Q: What does PBE give for GaN (gallium nitride)?
A: The volume is 11.8 Å³/atom.
As measured, it has a volume of 11.52 Å³/atom (diffraction).

Q: What does MACE-MPA-0 (machine-learned potential) give for a sheet of GeSSe?
A: The lowest optical phonon at the zone centre (negative if imaginary) is 123.0 cm⁻¹.

Q: What does AM05 give for FeAs (iron arsenide) (P6_3/mmc) (from an initial WZ structure) (remark: not the ground state; doubtful: it includes the strain energy of another functional's geometry)?
A: The formation energy is 0.38 eV/atom.
Experimentally, FeAs (westerveldite, Pnma) has a formation enthalpy of -43.51 kJ/mol (298.15 K).

Q: What does PET-OMat-S (machine-learned potential) give for ordered MoSSe0.75Te0.25 (P3m1) (remark: doubtful: it includes the strain energy of another functional's geometry)?
A: The formation energy is -0.68 eV/atom.

Task: estimate the r2SCAN result for Bi4MnFe7O18 (P1).
Answer: net magnetic moment 0.03 μB/atom

Task: estimate the PBE+D3(BJ) result for TiW2NbS8 (P3m1) ((0001) in-plane biaxial strain of +2%).
Answer: lattice constant a 3.286 Å, lattice constant c 23.71 Å, density 5.729 g/cm³, mean distance to the nearest neighbour 2.438 Å, shortest distance from S to its first shell of neighbours 2.416 Å and longest distance from S to its first shell of neighbours 2.466 Å

Q: What does PBEsol give for Pd3Ru (Pm-3m)?
A: The volume is 14.2 Å³/atom.

Q: What does PBEsol give for FeS (iron(II) sulfide) (P6_3/mmc) (at 2 GPa) (remark: doubtful)?
A: The density of states within about 0.2 eV of the Fermi level is 0.974 states/eV per atom and the mean Fermi velocity is 2.746 10⁵ m/s.

Task: estimate the r2SCAN+D3(BJ) result for ordered Hf0.25Zr0.75Se2 (P-4m2).
Answer: mean electron effective mass 0.54 m_e

Task: estimate the PET-OMAD-S (machine-learned potential) result for Pb2SnTiO6 (P4mm) (-2% [100] uniaxial strain).
Answer: energy relative to the unstrained cell 3.225 meV/atom and uniaxial stress, positive in tension -3.927 GPa

Task: estimate the r2SCAN result for FeNiBi2O8 (Imm2).
Answer: net magnetic moment 0.49 μB/atom

Q: What does MACE-MPA-0 (machine-learned potential) give for Fe3Ir3AsP2 (Pm) (remark: without LO-TO splitting)?
A: The highest zone-center phonon frequency is 376 cm-1.